* wolframite-type ScTaO4 in P2/c, +0.75% biaxial strain in the (010) plane: hybrid DFT (HSE06) (remark: without LO-TO splitting) highest Γ-point phonon frequency 833 cm-1
* RaLi2GeSe4 in I-42m, tetragonal: hybrid DFT (HSE06) (remark: without LO-TO splitting) highest Γ-point phonon frequency 294 cm-1
* TlKRb2Br4 in P2/m, monoclinic: N12 (remark: without LO-TO splitting) highest Γ-point phonon frequency 110 cm-1
* NiCo2Si3P6 in C2, monoclinic, at 4 GPa: MACE-MPA-0 (machine-learned potential) (remark: without LO-TO splitting) highest Γ-point phonon frequency 413 cm-1
* CoTa2 in I4/mcm, tetragonal: hybrid DFT (HSE06) (remark: without LO-TO splitting) highest Γ-point phonon frequency 329 cm-1
* Sc2AgRbS4 in P-6m2, hexagonal: PET-OMAD-S (machine-learned potential) (remark: without LO-TO splitting) highest Γ-point phonon frequency 366 cm-1
* Bi6Ca4O13 in Amm2, orthorhombic: DFT-PBEsol (remark: without LO-TO splitting) highest Γ-point phonon frequency 627 cm-1
* Au2ZrMg in P6_3/mmc, hexagonal: PET-MAD-S 1.6 (machine-learned potential) (remark: without LO-TO splitting) highest Γ-point phonon frequency 292 cm-1
* Cu2InGaSe2Te2 in C2, +3% biaxial strain in the (001) plane: DFT-PBEsol (remark: without LO-TO splitting) highest Γ-point phonon frequency 200 cm-1
* VNb4 in R-3m: DFT-PBEsol (remark: without LO-TO splitting) highest Γ-point phonon frequency 203 cm-1
* RhTi2Mg in P4mm, tetragonal, at 6 GPa: HISS (remark: without LO-TO splitting) highest Γ-point phonon frequency 354 cm-1
* Ag2Au3 in C2/m, monoclinic, +2.4% biaxial strain in the (001) plane, other dimensions held: SevenNet-l3i5 (machine-learned potential) (remark: without LO-TO splitting) highest Γ-point phonon frequency 116 cm-1
* TlSrCsCl6 in P312, trigonal: r2SCAN+D4 (remark: without LO-TO splitting) highest Γ-point phonon frequency 243 cm-1
* Cu2AgAsSe4 in Pmn2_1, orthorhombic: MACE-MPA-0 (machine-learned potential) (remark: without LO-TO splitting) highest Γ-point phonon frequency 220 cm-1
* Bi4Se3O4 in Amm2, orthorhombic, -3.6% biaxial strain in the (010) plane: SevenNet-0 (machine-learned potential) (remark: without LO-TO splitting) highest Γ-point phonon frequency 385 cm-1
* Hg2SnTl2Te4 in C2/m, monoclinic: DFT (LDA) (remark: without LO-TO splitting) highest Γ-point phonon frequency 134 cm-1
* ordered AlAs0.25P0.75 in Pmm2, orthorhombic: DFT (LDA) (remark: without LO-TO splitting) highest Γ-point phonon frequency 443 cm-1
* TaSe2F in Imma, orthorhombic: SevenNet-0 (machine-learned potential) (remark: without LO-TO splitting) highest Γ-point phonon frequency 336 cm-1
* NiCo2Sn2 in P-6m2: DFT-PBEsol (remark: not the ground state; without LO-TO splitting) highest Γ-point phonon frequency 287 cm-1
* Hf2ScN3 in Immm, orthorhombic: PET-MAD-S 1.6 (machine-learned potential) (remark: without LO-TO splitting) highest Γ-point phonon frequency 527 cm-1
* Hf2SSe2Te in P3m1, trigonal: DFT (LDA) (remark: without LO-TO splitting) highest Γ-point phonon frequency 301 cm-1
* Ga4BP4Sb in R3m, at 3 GPa: DFT (r2SCAN) (remark: without LO-TO splitting) highest Γ-point phonon frequency 576 cm-1
* InAgSe2 in R-3m, rhombohedral, +0.75% biaxial strain in the (11-20) plane: DFT-PBEsol (remark: without LO-TO splitting) highest Γ-point phonon frequency 163 cm-1; vs experiment: unstrained InAgSe2 (I-42d): highest zone-centre phonon 219 cm⁻¹ (single crystal, polarised far-infrared reflectivity at room temperature)
* TaW3 in Ama2, orthorhombic: EAM (force field) (remark: without LO-TO splitting) highest Γ-point phonon frequency 262 cm-1